Calculated properties

compound, space group, theory, remark, cell volume per atom [Å3/atom], lab value
NaCNS, Pnma, HSE06, -, 20, volume 19.36 Å³/atom (diffraction)
Hf2VN3, P-3m1, SevenNet-l3i5 (machine-learned potential), -, 11, -
CsRb₃Na₂As₂, P3m1, MACE-MPA-0 (machine-learned potential), -, 39, -
2H-barium nickelate, P6₃/mmc, TM, -, 13, volume 13.20 Å³/atom (diffraction)
A15 Ta3Au, Pm-3n, PBEsol, -, 17, volume 17.78 Å³/atom (diffraction)
AgZnGaS₃, P1, LDA, -, 20, -
NbV4Pt5, P4/mmm, MACE-MPA-0 (machine-learned potential), -, 15, -
barium zincate, P3₁21, PBEsol, -, 16, volume 16.84 Å³/atom (diffraction)
Mo₃WSe₈, Imm2, r²SCAN+D3(BJ), -, 20, -
Ru₂Ag₃Cu₃, C2/m, r²SCAN, -, 14, -
Cs2Tl3I5, C2/m, PET-MAD-S 1.6+D3(BJ) (machine-learned potential), -, 48, -
Ni2CuAl2, P3m1, r²SCAN, -, 13, -
W₄MoS₇Se₃, Cm, r²SCAN+D3(BJ), -, 19, -
Zn₃S₂Se, P3m1, Stillinger-Weber (force field), -, 21, -
powellite (calcium molybdate), -, PET-MAD-S 1.6 (machine-learned potential), -, 13, "volume 12.99 Å³/atom (298 K, diffraction)"
Ag₂GeS₃, Cc, r²SCAN+D3(BJ)-ATM, -, 22, Ag2GeS3 (Cmc21): volume 22.06 Å³/atom (diffraction)
MgPbSe₂, C2/m, PET-OMat-S (machine-learned potential), -, 26, -
ZrTaTiWC4, Cm, PBEsol, -, 11, -
Mo₄Co₃Ir, Pmm2, SevenNet-0 (machine-learned potential), -, 13, -
MgZnO₂, P-6m2, PBEsol+D3(BJ), -, 11, -
TaNbNi₂Si₂, Pmn2₁, PBEsol, -, 13, -
Sb4As2SeS2, C2/m, SevenNet-l3i5 (machine-learned potential), doubtful: it relaxed to a cell whose proportions differ from the given one's by over 8%, 30, -
Ti2Nb3Ru5, C2/m, r²SCAN, -, 15, -
MgAuZn₂, I-4m2, AM05, -, 16, -
CdGeAs2, Cm, PET-OMAD-S (machine-learned potential), -, 26, -
La₆PAs₅, C2/m, r²SCAN, -, 29, -
BeHgPb₂S₄, P-42m, r²SCAN, -, 26, -
InSn₃, P6₃/mmc, PET-OMAD-S (machine-learned potential), -, 26, -
Zr₂TiGeO₈, Imm2, r²SCAN, -, 11, -
Mo₅WSi₂, P-4m2, r²SCAN, -, 15, -
Sc₃Pd₂Al₄, P-6, r²SCAN, -, 18, -
LaAlGeO₅, C2/c, PBEsol, -, 12, -